Within PBEsol+U+V (U and V by linear response), Ca2Ni3F12 in R-3, No. 148 (element: Ni) is found to have a maximum local magnetic moment (PBEsol+U+V) of 1.73 μB.
Re2Fe3Si in P63/mmc was studied in r²SCAN, where its bulk modulus K equals 252 GPa.
EuPtIn2 in Cmcm, No. 63 was studied in r²SCAN, where its net magnetization equals 1.8 Bohr magnetons per atom.
RbScTa2O7 in I-4m2, No. 119 was studied in HSE06, where its calculated minimum direct energy gap equals 4.29 eV.
As measured, Au4Al (P213) has a volume of 16.59 Å³/atom (diffraction). Au4Al in I4/m, No. 87 was studied in r²SCAN, where its mean atomic volume equals 17 Å³/atom.
Within PBE, LaGdSc2O6 in Pmn2_1, No. 31 is found to have a mean atomic volume of 13 Å³/atom.
Within r²SCAN, ThAs in Fm-3m is found to have a shear modulus μ of 50.6 GPa and a Young's modulus of 131 GPa.
Within PBE, BaB2O3F2 in P31m is found to have a crystallographic density Dx of 4.50 g/cm3 and a crystal binding energy relative to isolated atoms of 6.19 eV/atom.
AgAlSi2S6 in P-4n2 was studied in PBE, where its mean atomic volume equals 24 Å³/atom.
Within r2SCAN+U, KFeOF2 in Imma, No. 74 is found to have a crystallographic density Dx of 3.85 g/cm3 and an energy relative to the most stable decomposition products of 56 meV/atom.
BaPd2AuSb in P4/nmm, No. 129 was studied in r²SCAN, where its ΔHf equals -0.7 eV/atom.
Within PBE, NaGaTe2 in I4/mcm is found to have a crystallographic density Dx of 4.89 g/cm3, an energy relative to the most stable decomposition products of 6 meV/atom and a crystal binding energy relative to isolated atoms of 2.72 eV/atom.
CuAgC6I2 in R3m, No. 160 was studied in r2SCAN+rVV10, where its ΔHf equals -0.1 eV/atom.
BiCuF6 in R-3, No. 148 was studied in HSE06, where its calculated minimum direct energy gap equals 3.82 eV.
Within r²SCAN, Zr2AuZn2Al3 in Fmm2, No. 42 is found to have a net magnetization of 0.0 Bohr magnetons per atom.
Within r2SCAN+rVV10, Pb3Al2O5Cl2 in I2_13, No. 199 is found to have a crystallographic density Dx of 6.52 g/cm3, an energy relative to the most stable decomposition products of 86 meV/atom and a crystal binding energy relative to isolated atoms of 4.95 eV/atom.
LaCu3Cr4O12 in Im-3, No. 204 was studied in r2SCAN+U, where its net magnetization equals 0.0 Bohr magnetons per atom.
Within r2SCAN+U, CsCrF3 in P3_121, No. 152 is found to have a largest atomic magnetic moment of 3.09 μB, a saturation magnetisation μ_0M_s of 0.56 T and an energy gain of the FM state over the most stable alternative spin configuration of 8 meV per magnetic atom.
TaNiB in P-62m, No. 189 was studied in PBE, where its net magnetization equals 0.0 Bohr magnetons per atom.
Within r²SCAN, BaFeF4 in Cmc2_1, No. 36 is found to have a ΔHf of -3.3 eV/atom.
Si4P3H7 in R3, No. 146 was studied in r²SCAN, where its r2SCAN-calculated ε_inf equals 4.24.
Within r²SCAN, Ho5In3 in I4/mcm, No. 140 is found to have a ΔHf of -0.5 eV/atom.
Within r2SCAN+rVV10, C6H16NBr in P2_1, No. 4 is found to have a ΔHf of -0.3 eV/atom.
Within r²SCAN, Ba4Cu3SnO9 in Pm-3n, No. 223 is found to have a maximal altermagnetic spin-splitting energy of 0.27 eV, an average altermagnetic (AM) splitting of opposite-spin bands of 0.021 eV and an E(lowest non-altermagnetic order) − E(lowest altermagnetic order) of 27.4 meV per magnetic atom.